Calculated properties

orthorhombic TiFeBiPbO6 (Imm2, No. 44) ((100) biaxial strain, ε = -1%) was studied in r2SCAN, where its a equals 5.414 angstrom, its cell parameter along the b axis equals 5.341 angstrom, its lattice parameter c equals 9.080 angstrom, its calculated density equals 7.790 g cm⁻³, its ⟨dNN⟩ equals 1.980 angstrom and its shortest Pb–neighbor distance in the first coordination shell equals 2.515 angstrom.

Within PBEsol, rhombohedral SnGaAu4 (R3, No. 146) is found to have an average volume per atom of 18.5 Å³/atom.

orthorhombic AlAgLi2N2 (Pmn21, No. 31) was studied in PET-OMat-S (machine-learned potential), where its average volume per atom equals 10.7 Å³/atom.

Within PBEsol, rhombohedral Zn5STe4 (R3m, No. 160) is found to have an average volume per atom of 26.9 Å³/atom.

tetragonal ZrSi5N8 (I-4, No. 82) (in the GeSi5N8 lattice) was studied in r2SCAN, where its calculated bandgap equals 4.01 eV.

monoclinic Zr5HfN6 (C2/m, No. 12) ((010) biaxial strain, ε = +1.5%) was studied in r2SCAN, where its density of states within about 0.4 eV of the Fermi energy equals 0.309 states/eV per atom, its E_strained − E_unstrained equals 8.158 meV atom⁻¹ and its mean in-plane stress (negative in compression) equals 7.368 GPa.

cubic ZnNi3O4 (Pm-3n, No. 223) was studied in SevenNet-0 (machine-learned potential) (remark: without LO-TO splitting), where its highest-frequency Γ mode without LO–TO splitting equals 302 cm^-1.

monoclinic SnMgO2 (P21/m, No. 11) was studied in rev-vdW-DF2, where its average volume per atom equals 16.2 Å³/atom.

Within PET-MAD-S 1.6 (machine-learned potential), rhombohedral Al2In5N7 (R-3m, No. 166) is found to have a bulk elastic modulus of 204 GPa.

orthorhombic zinc metasilicate (Ibam, No. 72) (+0.5% uniaxial deformation along [010]) was studied in SevenNet-0 (machine-learned potential), where its average volume per atom equals 14.5 Å³/atom. In the lab, unstrained ZnSiO3 (C2/c) shows a volume of 11.05 Å³/atom (diffraction).

rhombohedral HgCdSe2 (R3m, No. 160) (in the CdHgS2 lattice) was studied in PBE, where its ⟨dNN⟩ equals 2.575 angstrom and its Se-site bond length averaged over the 4 nearest neighbours equals 2.580 angstrom.

Within SevenNet-0+D3(BJ) (machine-learned potential), cubic Rh4ZnMgO8 (F-43m, No. 216) is found to have a wavenumber of the lowest-lying optical phonon at the Brillouin zone centre (negative if imaginary) of 87.11 cm^-1.

monoclinic Si3Ge7 (Cm, No. 8) was studied in HSE03, where its calculated Eg^dir equals 1.179 eV.

Within r2SCAN, BaAl4 (I4/mmm) (at 1 GPa) is found to have a volume change of -1.777 %.

monoclinic NbTaSc2O8 (P2, No. 3) (-1.5% uniaxial deformation along [001]) was studied in SevenNet-0 (machine-learned potential), where its E_strained − E_unstrained equals 1.621 meV atom⁻¹ and its σ (uniaxial, tension positive) equals -2.836 GPa.

Within optB88-vdW, Ga2InBN4 (Pm) (remark: doubtful: it includes the strain energy of another functional's geometry) is found to have a formation enthalpy of -0.34 eV atom⁻¹.